- tetragonal SrAcGaO4 (No. 107), at the lattice parameters of SrAcAlO4: DFT-HSE06 calculated E_g (direct) 5.029 eV
- tetragonal Ni4BC (No. 123), at the lattice parameters of Ag4BC: DFT-PBEsol average nearest-neighbour interatomic distance 2.376 Å, average nearest-neighbor distance at the 4-coordinate Ni site 2.396 Å
- orthorhombic BaSrZr2O6 (No. 44): HSE06+BSE electron–hole binding energy of the lowest direct excitonic state 0.513 eV, BSE refractive index at 589 nm 2.213
- rhombohedral Cd3Hg2SeTe4 (No. 160), (10-10)-plane biaxial strain: -2.4%, cell clamped out of plane: Stillinger-Weber (force field) softest optical mode frequency at q = 0 (negative if unstable) 26.01 cm⁻¹
- MgNaAgSnS4 (I-4): DFT-r2SCAN length of lattice vector a 5.977 Å, length of lattice vector c 11.16 Å, calculated density 3.351 g/cm³, average nearest-neighbour interatomic distance 2.474 Å, d_min(S–first shell) 2.411 Å, distance from sulfur to the furthest atom in its first coordination sphere 2.684 Å
- RaTe3 (P-421m): PBEsol+SOC c33 44.71 GPa, c44 30.24 GPa, ν_H 0.228, longitudinal wave velocity of the polycrystalline aggregate 2.782 km s⁻¹, polycrystalline shear wave velocity 1.652 km s⁻¹, Debye temperature Θ_D from the average sound velocity 167.3 K
- trigonal CaMg2PAs (No. 156): DFT-PBEsol directional harmonic mean hole mass ⟨1/m_h*⟩⁻¹ 0.291 m_e, G_H 40.53 GPa, isotropic Young's modulus in the Voigt–Reuss–Hill (VRH) scheme 98.19 GPa, c11 114.2 GPa, c12 38.38 GPa
- NaPbSb (P4/nmm): DFT-HSE06 calculated band gap 0.00 eV
- tetragonal VMoN (No. 129): DFT-PBEsol mean density of states in a window of roughly ±0.2 eV centred on E_F 0.555 states/eV per atom
- cubic NiAl (No. 198): PET-OMAD-S (machine-learned potential) volume 12.0 Å³ per atom [lab value: NiAl (Pm-3m): volume 11.96 Å³/atom (diffraction)]
- tetragonal SnGeSi6 (No. 111), biaxially strained by +2.4% in the (001) plane: PET-OMAD-S (machine-learned potential) softest optical mode frequency at q = 0 (negative if unstable) 78.58 cm⁻¹
- LiIn3 (I4/mmm): DFT-r2SCAN softest optical mode frequency at q = 0 (negative if unstable) 68.45 cm⁻¹
- hexagonal CaMgGe (No. 194), at the lattice parameters of CaZnGe: DFT-HSE06 (remark: doubtful) calculated E_g (direct) 0.565 eV
- Ba4Mg2BiAsSb2 (Pm): DFT (LDA) calculated E_g (direct) 0.560 eV
- tetragonal CoCu8 (No. 139), at the lattice parameters of CoNi8: DFT-HSE06 mean density of states in a window of roughly ±0.2 eV centred on E_F 0.228 states/eV per atom, spin polarization near the Fermi level -3.63 %, largest atomic spin magnetic moment 1.958 μ_B
- tetragonal RhSn2 (No. 140), biaxially strained by +2% in the (001) plane: DFT-PBEsol volume 19.9 Å³ per atom [lab value: unstrained RhSn2 (I4/mcm): volume 19.37 Å³/atom (diffraction)]